LaLuO3 (R-3) by r²SCANh → computed min. direct gap 5.60 eV, theoretical density 7.77 g/cc [measured: LaLuO3 (Pnma): optical gap 5.6 eV (at an unstated temperature, on a single crystal)]
K3TlO2 (P-4m2) by hybrid DFT (HSE06) → computed min. direct gap 2.49 eV